Computed values

formula  symmetry  system  functional  remark  result  measured
PtNiGeSi  -  slab cut parallel to the (110) plane, t_film ≈ 7 Å, surface ∥ parent {110}_tet, Ti replacing the outermost Ge  DFT (PBEsol)  -  workfunction 4.44 eV  -
rhombohedral B4C  R-3m  neutral point defect V_C (2-fold site), supercell of 30 atoms  HSE06@PBE  doubtful  computed max. energy gap near EF 1.219 eV  undoped B4C (icosahedral, R-3m): band gap = 2.0 eV
rhombohedral SnBiSbTe4  R-3m  ultrathin sheet, 2L  r²SCAN+rVV10  -  IP 4.92 eV  -
SrCa2Ga3Ge3H3  R3  -  revPBE+D3(BJ)  -  average volume per atom 17.4 Å^3/atom  -
trigonal Cd2SSe (11-20) surface  P3m1  6.3 Å thick layer  DFT (PBE)  -  IP 5.92 eV  -
α-quartz SiO2  P3221  (0001) surface, 5.5 Å film  DFT (PBE)  -  conduction band minimum below the vacuum level 4.82 eV  SiO2 (amorphous): electron affinity = 0.9 eV (300 K, approximate)
trigonal W2SSe3  P3m1  point defect Bi_S, 1/4 substitution  HSEsol  doubtful: the moment doesn't fit the electron count, so bands are partly filled on this k-mesh  computed max. energy gap near EF 0.974 eV; computed occupied-unoccupied gap 0.000 eV; M_tot per cell 0.512 μ_B; largest local magnetic moment (spin contribution) 0.107 μ_B  -
rhombohedral Li4NI  R-3m  neutral point defect V_I, supercell size: 24 atoms, reference: pure elements  DFT-LDA  -  E_f 4.00 eV  -
beta-Bi2Pd  -  -  DFT (PBE)  -  cell length a 3.417 Å; c-axis lattice parameter 13.10 Å; theoretical density 11.39 g/cm³; mean nearest-neighbour (NN) spacing 2.999 Å; minimum distance between any two atoms 2.999 Å  a = 3.362, c = 12.983 Å (body-centred tetragonal beta phase), density = 11.87 g/cm³ (β, X-ray density)
In7P2As5  R3m  neutral In vacancy (site 2 of 7), 42-atom cell, from the pure elements  r²SCAN+D3(BJ)  doubtful: it includes the strain energy of another functional's geometry  E_f 4.17 eV  -
triclinic NbWS3Se  P1  point defect Te_Se (next to 2 Nb and 1 W), 1/4 substitution  rVV10  -  average DOS within approximately ±0.4 eV of the Fermi level 0.485 states/eV per atom  -
rock-salt InN  Fm-3m  (001) surface, 4.7 Å film  DFT-LDA  doubtful  workfunction 4.56 eV  -